Computed values

Within PBE+D3(BJ), ZrSeTe (P3m1) is found to have a unit cell dimension a of 3.801 Å, a c lattice constant of 6.346 Å, a density of 6.229 g cm⁻³ and a ⟨dNN⟩ of 2.749 Å.
Within HSE06@PBE, In₅AlP₆ (Cm, No. 8) (-3% uniaxial strain along [001]) is found to have a computed smallest direct gap of 1.617 eV.
Within DFT-PBE, B₆PSb₅ (P3m1, No. 156) is found to have a hole conductivity effective mass (directional harmonic mean) of 0.225 mₑ.
Experimentally, LiGaO2 (Pna21) has a band gap of 5.6 eV (powder, optical band gap). Within PBE+D3(BJ), alpha-lithium gallium oxide is found to have a computed E_gap of 3.78 eV.
Zn₂SnSiO₆ (R3, No. 146) (+3% biaxial strain in the (0001) plane) was studied in MACE-MPA-0+D3(BJ) (machine-learned potential), where its energy difference ΔE with respect to the unstrained lattice equals 22.64 meV atom⁻¹ and its average in-plane stress (σxx + σyy)/2 (tensile > 0) equals 11.29 GPa.
WTiO₄ (P4̄m2, No. 115) was studied in DFT-PBEsol, where its E_f equals -2.28 eV/atom.
Ba₂ZrTiO₆ (Fm3̄m, No. 225) (at 5 GPa) was studied in DFT-PBE (remark: doubtful), where its lowest zone-center optical phonon frequency (negative if imaginary) equals 112.6 cm^-1.
ZnGa6SiN8 (Pm) was studied in hybrid DFT (HSE06), where its computed E_gap equals 3.08 eV.
ZrTiSi₂ (Pmc2₁, No. 26) was studied in DFT-PBEsol, where its density of states N(E) averaged over approximately EF ± 0.4 eV equals 0.374 states/eV per atom.
MgSnO₂ (P4mm, No. 99) was studied in rev-vdW-DF2 (remark: doubtful), where its hole conductivity effective mass (directional harmonic mean) equals 1.721 mₑ.
Within MACE-MPA-0 (machine-learned potential), Ga₂Al₂SbPAs₂ (Aem2, No. 39) (-1.5% biaxial strain in the (010) plane) is found to have an energy difference ΔE with respect to the unstrained lattice of 4.711 meV atom⁻¹ and an average in-plane stress (σxx + σyy)/2 (tensile > 0) of -2.117 GPa.
CaTiO₂S (P4/mmm, No. 123) (on the lattice of CaTiO2Se) was studied in hybrid DFT (HSE06), where its computed smallest direct gap equals 2.412 eV.
TiGeSi₂O₈ (Immm, No. 71) was studied in rSCAN, where its me* equals 1.18 mₑ.
Ir4CoAl3 (P3m1) was studied in PET-OMat-S (machine-learned potential), where its c44 equals 91.83 GPa.
A sheet of bismuth sulfide bromide (BiSBr) (-1.5% biaxial strain in its plane) was studied in DFT-PBE (remark: without LO-TO splitting), where its maximum zone-center phonon frequency (no LO-TO splitting) equals 244 cm^-1.
Within PET-MAD-S 1.6 (machine-learned potential), Pd₄GeSi (P6̄m2, No. 187) (at 1.5 GPa) is found to have a mean atomic volume of 14.3 Å^3/atom.
Within HSE06@PBE, HZO (HfZrO₄) (Pc, No. 7) is found to have a computed E_gap of 5.95 eV.
Experiment gives Mg2Ge (Fm-3m) a shear modulus of 46.9 GPa (single crystal, isotropic average of measured single-crystal elastic constants), a C11 of 117.9 GPa, a C12 of 23 GPa (sound velocities) and a C44 of 46.5 GPa. antifluorite magnesium germanide (Fm3̄m, No. 225) was studied in CHGNet 0.3.0 (machine-learned potential), where its Hill shear modulus equals 15.41 GPa, its polycrystalline Young's modulus (Hill) equals 42.79 GPa, its c11 equals 87.40 GPa, its c12 equals 51.95 GPa, its c44 equals 14.04 GPa and its Poisson's ratio (Hill) equals 0.388.
CsNaF₂ (P4/mmm, No. 123) was studied in r2SCAN+D3(BJ), where its computed smallest direct gap equals 4.917 eV.
In experiments on unstrained Si3N4 (c (cubic), Fd-3m), the band gap is 4.8 eV. Si3N4 (Fd-3m) (on the lattice of Ge3N4) was studied in HSE06@PBE, where its computed smallest direct gap equals 3.878 eV.
Within vdW-DF-C09, Mg₂SnGeO₆ (R3, No. 146) (-0.8% uniaxial strain along [1-100]) is found to have a computed smallest direct gap of 3.280 eV.
Measurements on SiSe2 (phase not stated) find a band gap of 2.4 eV. silicon diselenide (SiSe₂) (Ibam, No. 72) was studied in WC, where its computed E_gap equals 1.40 eV.
B₄N₃P (P6̄m2, No. 187) was studied in DFT (LDA), where its c13 equals -0.39 GPa, its c33 equals 29.82 GPa, its c44 equals 5.54 GPa and its Poisson's ratio (Hill) equals 0.251.
Within DFT-PBEsol, Na2SiO3 (Cmc21) (+2.4% biaxial strain in the (010) plane) is found to have a me* of 0.46 mₑ.